Ge$_3$Si (P$\bar{6}$m2, no. 187), +3% [0001] uniaxial strain, lateral dimensions fixed by Tersoff (force field) (remark: without LO-TO splitting) => maximum zone-center phonon frequency (no LO-TO splitting) 416 cm⁻¹
YScAlN$_3$ (P3m1, no. 156) by DFT (PBE) (remark: without LO-TO splitting) => maximum zone-center phonon frequency (no LO-TO splitting) 647 cm⁻¹
Sc$_2$Ti$_2$O$_7$ (C2/m, no. 12), uniaxially strained by -0.75% along [100] by DFT (PBEsol) (remark: without LO-TO splitting) => maximum zone-center phonon frequency (no LO-TO splitting) 877 cm⁻¹
Y$_2$GaN$_3$ (I4/mmm, no. 139) by DFT (PBE) (remark: without LO-TO splitting) => maximum zone-center phonon frequency (no LO-TO splitting) 692 cm⁻¹
zinc-blende MgO by DFT (PBE) (remark: without LO-TO splitting) => maximum zone-center phonon frequency (no LO-TO splitting) 480 cm⁻¹; vs experimental value: MgO (rocksalt, Fm-3m): highest zone-centre phonon 396 cm⁻¹ (single crystal, 300 K, infrared spectroscopic ellipsometry)
Sn$_2$PbSiO$_8$ (C2, no. 5) by MACE-MPA-0+D3(BJ) (machine-learned potential) (remark: without LO-TO splitting) => maximum zone-center phonon frequency (no LO-TO splitting) 858 cm⁻¹
rutile NiF$_2$, under biaxial strain of +3% in the (001) plane, other dimensions fixed by DFT (PBEsol) (remark: doubtful; without LO-TO splitting) => maximum zone-center phonon frequency (no LO-TO splitting) 369 cm⁻¹
LaNbO$_4$ (I4$_1$/a, no. 88), at 9 GPa by PET-MAD-S 1.6 (machine-learned potential) (remark: without LO-TO splitting) => maximum zone-center phonon frequency (no LO-TO splitting) 778 cm⁻¹; vs experimental value: LaNbO4 (C2/c): highest zone-centre phonon 803 cm⁻¹ (at room temperature, by Raman spectroscopy, on a polycrystal)
willemite-II Si$_3$N$_4$ by DFT (r2SCAN) (remark: without LO-TO splitting) => maximum zone-center phonon frequency (no LO-TO splitting) 943 cm⁻¹; vs experimental value: Si3N4 (P63/m): highest zone-centre phonon 1047 cm⁻¹ (Raman)
Ga$_4$SeS$_3$ (Pm, no. 6) by PET-OMat-S (machine-learned potential) (remark: without LO-TO splitting) => maximum zone-center phonon frequency (no LO-TO splitting) 358 cm⁻¹
HgMgSeTe (R3m), +4.5% shear strain between [11-20] and [0001] by CHGNet 0.3.0+D3(BJ) (machine-learned potential) (remark: doubtful: it relaxed to a cell whose proportions differ from the given one's by over 8%; without LO-TO splitting) => maximum zone-center phonon frequency (no LO-TO splitting) 238 cm⁻¹
Mn2Co4GaSn (R-3m) by MACE-MPA-0 (machine-learned potential) (remark: without LO-TO splitting) => maximum zone-center phonon frequency (no LO-TO splitting) 238 cm⁻¹
rock-salt ZrN (Fm-3m) by PET-OMAD-S (machine-learned potential) (remark: without LO-TO splitting) => maximum zone-center phonon frequency (no LO-TO splitting) 502 cm⁻¹
hcp Ag (P6$_3$/mmc, no. 194), under biaxial strain of +3% in the (0001) plane, other dimensions fixed by EAM (force field) (remark: without LO-TO splitting) => maximum zone-center phonon frequency (no LO-TO splitting) 153 cm⁻¹
MgSnN$_2$ (P3m1, no. 156) by RPBE (remark: without LO-TO splitting) => maximum zone-center phonon frequency (no LO-TO splitting) 623 cm⁻¹
Sc$_2$AlY$_3$N$_6$ (P2/m, no. 10) by PET-OMat-S (machine-learned potential) (remark: without LO-TO splitting) => maximum zone-center phonon frequency (no LO-TO splitting) 618 cm⁻¹
rock-salt ScN (Fm-3m), +2.4% uniaxial strain along [110] by DFT (PBEsol) (remark: without LO-TO splitting) => maximum zone-center phonon frequency (no LO-TO splitting) 326 cm⁻¹; vs experimental value: ScN (Fm-3m): highest zone-centre phonon 340.7 cm⁻¹ (film, spectroscopic ellipsometry)
HfZrN$_2$ (P$\bar{6}$m2, no. 187) by SevenNet-l3i5 (machine-learned potential) (remark: without LO-TO splitting) => maximum zone-center phonon frequency (no LO-TO splitting) 701 cm⁻¹
LaBiAl2O6 (R32) by MACE-MPA-0 (machine-learned potential) (remark: without LO-TO splitting) => maximum zone-center phonon frequency (no LO-TO splitting) 706 cm⁻¹
BaMgFeH6 (F-43m) by SevenNet-0 (machine-learned potential) (remark: without LO-TO splitting) => maximum zone-center phonon frequency (no LO-TO splitting) 1719 cm⁻¹
GeSi$_5$ (I$\bar{4}$m2, no. 119), at 1 GPa by GFN1-xTB (tight binding) (remark: without LO-TO splitting) => maximum zone-center phonon frequency (no LO-TO splitting) 450 cm⁻¹
SnCo$_3$O$_4$ (P3m1, no. 156) by PET-OMat-S (machine-learned potential) (remark: without LO-TO splitting) => maximum zone-center phonon frequency (no LO-TO splitting) 516 cm⁻¹
CsCl-type RbI (Pm-3m), +2% biaxial strain in the (001) plane by DFT (PBEsol) (remark: without LO-TO splitting) => maximum zone-center phonon frequency (no LO-TO splitting) 56 cm⁻¹; vs experimental value: RbI (Fm-3m): highest zone-centre phonon 76 cm⁻¹ (film, far-infrared transmission)
hexagonal-diamond Ge by DFT (r2SCAN) (remark: without LO-TO splitting) => maximum zone-center phonon frequency (no LO-TO splitting) 300 cm⁻¹; vs experimental value: highest zone-centre phonon 299 cm⁻¹ (4-layer polytype, powder, Raman)
Sr2ZrTiO6 (Amm2) by rigid-ion Morse (force field) (remark: doubtful; without LO-TO splitting) => maximum zone-center phonon frequency (no LO-TO splitting) 963 cm⁻¹
Hg$_4$Se$_3$Te (P3m1, no. 156) by SevenNet-0+D3(BJ) (machine-learned potential) (remark: without LO-TO splitting) => maximum zone-center phonon frequency (no LO-TO splitting) 167 cm⁻¹
Li$_2$HgI$_4$ (I$\bar{4}$, no. 82) by revPBE+D3(BJ) (remark: without LO-TO splitting) => maximum zone-center phonon frequency (no LO-TO splitting) 350 cm⁻¹
B2 ScRu, uniaxially strained by +1.5% along [110] by DFT (PBEsol) (remark: without LO-TO splitting) => maximum zone-center phonon frequency (no LO-TO splitting) 224 cm⁻¹
HgCdSe$_2$ (P3m1, no. 156) by DFT (PBE) (remark: without LO-TO splitting) => maximum zone-center phonon frequency (no LO-TO splitting) 170 cm⁻¹
beta-brass (CuZn) by DFT (PBEsol) (remark: without LO-TO splitting) => maximum zone-center phonon frequency (no LO-TO splitting) 214 cm⁻¹
rock-salt CrN by DFT (LDA) (remark: not the ground state; doubtful; without LO-TO splitting) => maximum zone-center phonon frequency (no LO-TO splitting) 290 cm⁻¹; vs experimental value: CrN (Fm-3m): highest zone-centre phonon 403 cm⁻¹ (film, 300 K, far-infrared ellipsometry)
Al$_3$InP$_4$ (P$\bar{4}$3m, no. 215), uniaxially strained by -0.5% along [001] by GFN1-xTB (tight binding) (remark: without LO-TO splitting) => maximum zone-center phonon frequency (no LO-TO splitting) 362 cm⁻¹